{"formula": "C2Cl4S2", "sg": "P2_1/c", "xc": "PET-MAD-S 1.6+D3(BJ) (machine-learned potential)", "remark": "without LO-TO splitting", "highest phonon wavenumber at q = 0 (without LO–TO splitting) [cm⁻¹]": 824}
{"formula": "AuZnGaSe3", "sg": "Cm", "xc": "PET-MAD-S 1.6 (machine-learned potential)", "remark": "without LO-TO splitting", "highest phonon wavenumber at q = 0 (without LO–TO splitting) [cm⁻¹]": 257}
{"formula": "Lu2Zn2AsSbO2", "sg": "P4mm", "xc": "PET-MAD-S 1.6 (machine-learned potential)", "remark": "without LO-TO splitting", "highest phonon wavenumber at q = 0 (without LO–TO splitting) [cm⁻¹]": 521}
{"formula": "AuGaSe2", "sg": "P42/m", "case": "+2% biaxial strain in the (110) plane, other dimensions held", "xc": "PBEsol", "remark": "without LO-TO splitting", "highest phonon wavenumber at q = 0 (without LO–TO splitting) [cm⁻¹]": 275}
{"formula": "CaCo2SiSb", "sg": "I4mm", "case": "biaxial ε_∥ = +2.4%, (001) plane", "xc": "PBEsol", "remark": "without LO-TO splitting", "highest phonon wavenumber at q = 0 (without LO–TO splitting) [cm⁻¹]": 376}
{"formula": "Ti2Rh4SiGe", "sg": "Cmmm", "xc": "PET-OMat-S (machine-learned potential)", "remark": "without LO-TO splitting", "highest phonon wavenumber at q = 0 (without LO–TO splitting) [cm⁻¹]": 338}
{"formula": "La2ZrScGe2", "sg": "Immm", "case": "at a pressure of 8 GPa", "xc": "PET-OMAD-S (machine-learned potential)", "remark": "without LO-TO splitting", "highest phonon wavenumber at q = 0 (without LO–TO splitting) [cm⁻¹]": 266}
{"formula": "Pb3SnO6", "sg": "R-3", "xc": "PBEsol", "remark": "without LO-TO splitting", "highest phonon wavenumber at q = 0 (without LO–TO splitting) [cm⁻¹]": 636}
{"formula": "GaAl2P3", "sg": "I-4m2", "case": "at a pressure of 0.5 GPa", "xc": "r2SCAN", "remark": "without LO-TO splitting", "highest phonon wavenumber at q = 0 (without LO–TO splitting) [cm⁻¹]": 462}
{"formula": "Cu2InGaSe4", "sg": "I-4", "case": "+2% strain along [110], no Poisson relaxation", "xc": "SevenNet-0 (machine-learned potential)", "remark": "without LO-TO splitting", "highest phonon wavenumber at q = 0 (without LO–TO splitting) [cm⁻¹]": 202}
{"formula": "LiCa2PSe", "sg": "P4/mmm", "case": "biaxial ε_∥ = -3%, (001) plane", "xc": "r2SCAN", "remark": "without LO-TO splitting", "highest phonon wavenumber at q = 0 (without LO–TO splitting) [cm⁻¹]": 704}
{"formula": "Sc6Al2CO", "sg": "Fm-3m", "xc": "HSE06", "remark": "without LO-TO splitting", "highest phonon wavenumber at q = 0 (without LO–TO splitting) [cm⁻¹]": 572}
{"formula": "GaSb", "case": "at a pressure of 2 GPa", "xc": "PET-OMAD-S (machine-learned potential)", "remark": "without LO-TO splitting", "highest phonon wavenumber at q = 0 (without LO–TO splitting) [cm⁻¹]": 225, "expt.": "GaSb (F-43m): highest zone-centre phonon 226 cm⁻¹ (by Raman scattering, on a bulk sample)"}
{"formula": "β-HgS", "xc": "PET-MAD-S 1.6+D3(BJ) (machine-learned potential)", "remark": "without LO-TO splitting", "highest phonon wavenumber at q = 0 (without LO–TO splitting) [cm⁻¹]": 158, "expt.": "HgS (F-43m): highest zone-centre phonon 177 cm⁻¹ (film, optical spectra)"}
{"formula": "TaCu2Al", "sg": "P4/mmm", "xc": "SG4", "remark": "without LO-TO splitting", "highest phonon wavenumber at q = 0 (without LO–TO splitting) [cm⁻¹]": 352}
{"formula": "NaLi3Cl2I2", "sg": "C2", "xc": "r2SCAN", "remark": "without LO-TO splitting", "highest phonon wavenumber at q = 0 (without LO–TO splitting) [cm⁻¹]": 369}
{"formula": "HfNbW2N4", "sg": "P3m1", "xc": "SevenNet-l3i5 (machine-learned potential)", "remark": "without LO-TO splitting", "highest phonon wavenumber at q = 0 (without LO–TO splitting) [cm⁻¹]": 707}
{"formula": "Sr2Zn2Sb2O", "sg": "P63/mmc", "xc": "PET-OMAD-S (machine-learned potential)", "remark": "without LO-TO splitting", "highest phonon wavenumber at q = 0 (without LO–TO splitting) [cm⁻¹]": 493}
{"formula": "Sc2CuAl3", "sg": "Cm", "xc": "PBEsol", "remark": "without LO-TO splitting", "highest phonon wavenumber at q = 0 (without LO–TO splitting) [cm⁻¹]": 384}
{"formula": "Cd3ZnSe2Te2", "sg": "Amm2", "xc": "PET-OMAD-S (machine-learned potential)", "remark": "without LO-TO splitting", "highest phonon wavenumber at q = 0 (without LO–TO splitting) [cm⁻¹]": 181}
{"formula": "HfNb2C3", "sg": "P-3m1", "xc": "PBEsol", "remark": "without LO-TO splitting", "highest phonon wavenumber at q = 0 (without LO–TO splitting) [cm⁻¹]": 683}
{"formula": "tetradymite-type Sb2SeTe2", "sg": "R-3m", "case": "applied [1-100]–[0001] shear of +2.25%", "xc": "optPBE-vdW", "remark": "without LO-TO splitting", "highest phonon wavenumber at q = 0 (without LO–TO splitting) [cm⁻¹]": 173, "expt.": "unstrained Sb2SeTe2 (rhombohedral tetradymite-type, R-3m): highest zone-centre phonon 168 cm⁻¹ (300 K, polarised micro-Raman)"}
{"formula": "Zr4Hf3TiGe4", "sg": "I-42m", "case": "cell parameters taken from Zr4TiNb3Ge4", "xc": "r2SCAN", "remark": "without LO-TO splitting", "highest phonon wavenumber at q = 0 (without LO–TO splitting) [cm⁻¹]": 299}
{"formula": "L12 Fe3Ga", "case": "biaxial ε_∥ = -1%, (001) plane", "xc": "PBEsol", "remark": "without LO-TO splitting", "highest phonon wavenumber at q = 0 (without LO–TO splitting) [cm⁻¹]": 306}